First-principles data

PW91 gives ordered Sn0.125Si0.875 in Cm (+1.5% uniaxial strain along [100]) a calculated E_gap of 0.2 eV.
PBE+D3(BJ) gives CuPt-ordered In0.5Ga0.5Sb (-2.4% biaxial strain in the (0001) plane) (remark: without LO-TO splitting) a highest optical phonon frequency at Γ of 229 cm^-1.
SevenNet-0 (machine-learned potential) gives ordered Hf0.75Zr0.25N in Cmmm (+2% biaxial strain in the (001) plane) an E_strain of 10.51 meV atom⁻¹ and a half-trace of the in-plane stress tensor (compression negative) of 7.049 GPa.
PET-MAD-S 1.6 (machine-learned potential) gives alpha-germanium telluride a volume of 28 Å³/atom. When GeTe (Fm-3m) is measured, the volume is 27.27 Å³/atom (diffraction).
MACE-MPA-0 (machine-learned potential) predicts that copper aluminum oxide in R-3m has a lowest zone-center optical phonon frequency (negative if imaginary) of -102.0 cm^-1.
DFT-PBE predicts that Al5CuMoW in P4/mmm (-0.8% biaxial strain in the (001) plane) has a volume of 15 Å³/atom.
DFT (LDA) gives GaIn2P2As in I-4m2 a bulk modulus B_0 of 72 GPa.
DFT-r2SCAN predicts that Rh3La4 in I-43d (+1% biaxial strain in the (110) plane) has a mass density of 7.845 g cm⁻³, a mean nearest-neighbour (NN) spacing of 2.834 Å, a minimum first-shell coordination distance d_min of La of 2.829 Å, a maximum distance from La to its first-shell neighbors of 2.865 Å and an out-of-plane strain ε_⊥ for the (110) orientation of -1.137 %.